DFT results

Within r²SCAN, Rh2CeGeSi in I4mm, #107 is found to have a largest atomic moment of 0.88 μB, a magnetisation of 0.00 T, a size of the spin polarisation at Fermi level of 0.00 % and a lead of parallel spins over the best other order of -15 meV per magnetic atom.
Y2HgO4 in C2/m was studied in HSE, where its computed band gap equals 3.72 eV.
Within r²SCAN, Hf16Zr16Ni in P4/mmm (no spin) is found to have a volume of 22.6 Å³ per atom.
The (100) surface of Zn5Mo in Immm, #71 was studied in r²SCAN, where its work function equals 4.39 eV.
Cu20O8(AsO4)7(PO4) in P1 was studied in r²SCAN+U, where its volume equals 11.5 Å³ per atom.
Within r²SCAN, harmonic, InZn2AgS4 in I-42m, #121 is found to have a lowest optical phonon at Γ (negative if imaginary) by r2SCAN of 56 cm⁻¹, a highest phonon at Γ without the LO shift by r2SCAN of 334 cm⁻¹, a lowest phonon among the waves that double the cell (negative if imaginary) by r2SCAN of 42 cm⁻¹, a most imaginary phonon (negative, or 0 if there is none) by r2SCAN of 0 cm⁻¹, a top of the phonon spectrum by r2SCAN of 356 cm⁻¹ and a mean phonon frequency by r2SCAN of 192 cm⁻¹.
Within r²SCAN+rVV10, the (111) surface of fcc iridium in Fm-3m, #225 is found to have a work function of 5.61 eV. In the lab, it shows a work function of 5.76 eV (fcc, single crystal, (111) face, field emission retarding potential).
AlHg2AgS4 in I-42m, #121 was studied in r²SCAN, where its density equals 5.86 g/cm³, its energy above competing phases equals 22 meV/atom and its cohesive energy equals 2.96 eV/atom.
Within r²SCAN, Hf3CdN in Pm-3m is found to have a density of 12.61 g/cm³, an energy above competing phases of 86 meV/atom, a cohesive energy of 5.76 eV/atom and a states at Fermi level of 0.48 per eV per atom.
The (10-1) surface of NdB3O6 in C2/c was studied in r²SCAN (remark: 4f levels left out), where its semilocal electron affinity equals 0.76 eV and its semilocal ionisation energy equals 6.99 eV.
Sc4Ba3O9 in R-3m, #166 was studied in an estimate of Ce³⁺'s light (r²SCAN+U ΔSCF and a learned potential's force constants, scaled to measurement), where its estimated energy of Ce³⁺'s 5d-4f emission equals 2.34 eV.
The Va_Cu⁰ defect in InHg2CuSe4 in I-42m, #121 (copper chemical potential at its upper limit) was studied in r²SCAN, where its formation energy equals 0.70 eV.